DFT results

SevenNet-0 (machine-learned potential) predicts that tetragonal BaO2 has a cell volume per atom of 17.4 Å³/atom. Measurements on it find a volume of 16.52 Å³/atom (diffraction).
PBE predicts that GeSi4Sn (I-4m2) (1 + 1 superlattice) has a B_0 of 72 GPa.
PBE gives YAlO3 (R-3c) a cell volume per atom of 10.4 Å³/atom. Experiment gives YAlO3 (P63/mmc) a volume of 12.34 Å³/atom (diffraction).
HSE06@PBE predicts that BaBi2Mg2 (P-3m1) has a computed band gap of 1.00 eV.
LDA gives AlCu2O4Sc (P-3m1) (1 + 1 superlattice) an average electron effective mass of 0.59 m_0.
PBE predicts that CHg2Mn6N (P4/mmm) has a density of 9.570 g/cm^3, an avg. NN distance r_NN of 2.180 angstrom, a lattice parameter a of 4.028 angstrom, a c-axis lattice parameter of 8.093 angstrom and a mean nearest-neighbour (NN) distance of mercury for a coordination number of 12 of 2.853 angstrom.
LDA gives HfZrSe2Te2 (Pm) a cell volume per atom of 25.5 Å³/atom.
PBE0@PBE gives rock salt ClNa (Fm-3m) a computed band gap of 7.30 eV. Experimentally, it has a band gap of 8.5 eV (rock-salt, approximate).
PBEsol gives AgF2Li (P6_3/mmc) a ΔE_f of -1.93 eV atom⁻¹.
PBEsol predicts that SSeTi2 (Pmc2_1) (1 + 1 superlattice) has a cell volume per atom of 15.8 Å³/atom.
PBE predicts that GdO3Sc (P-3m1) (4 + 4 superlattice) has a largest on-site spin moment of 6.743 μB.
HSE03 gives an ultrathin sheet of Bi2MnTe4 an electron affinity of 3.83 eV.
HSE06@PBE predicts that a sheet of CdI2 (two layers, parallel, I over I) has a computed minimum direct energy gap of 3.449 eV.
PBEsol predicts that Al2AsSb (P-4m2) (1 + 1 superlattice) has a hole effective mass (harmonic mean over directions) of 0.174 m_0, an arithmetic mean of the Voigt and Reuss shear moduli of 32.96 GPa, a Hill-averaged Young's modulus of 83.15 GPa, a VRH Poisson's ratio of 0.262, a Vickers hardness (empirical model) of 4.977 GPa and a polycrystalline longitudinal elastic wave velocity v_l of 5.115 km s⁻¹.
PBEsol gives an ultrathin sheet of Cl2Co (two layers, parallel, Cl over Cl) a largest on-site spin moment of 2.442 μB.
PET-OMat-S (machine-learned potential) gives Sc2In2AlGaN6 (Cm) (1 + 1 superlattice) a cell volume per atom of 13.8 Å³/atom.
PBEsol gives BaO6SrTiZr (Pmm2) (2 + 2 superlattice) an average electron effective mass of 1.86 m_0.
vdW-DF-cx gives C2Nb2TaTi (P3m1) (2 + 2 superlattice) (remark: doubtful: it includes the strain energy of another functional's geometry) a ΔE_f of -0.63 eV atom⁻¹.
WC gives GePdPtSiTi2 (Pmm2) (1 + 1 superlattice) (remark: doubtful) an average electron effective mass of 0.82 m_0.
PBEsol predicts that Co (Fm-3m) has a density of states N(E) averaged over approximately E_F ± 0.4 eV of 1.105 states/eV per atom, a spin polarization near the Fermi level of -70.89 % and a largest on-site spin moment of 1.752 μB. In the lab, Co (cubic close-packed (fcc), nanocrystalline, Fm-3m) shows an ordered moment of 1.8 μB (film, 21.6 nm, for Co, 300 K, SQUID magnetometry).
PBEsol+D3 predicts that an ultrathin sheet of BiSbSe3 has a computed band gap of 0.73 eV.
PBE+D3(BJ) predicts that an ultrathin sheet of GaInTe2 (two layers, parallel, Te over Te) (remark: doubtful) has an electron affinity of 4.12 eV.
PBE+D3 predicts that B3 AlP has a cell volume per atom of 20.7 Å³/atom.
revPBE+D3(BJ) gives an ultrathin sheet of GaInSSe (two layers, parallel, Se over a hollow) an electron affinity of 4.48 eV.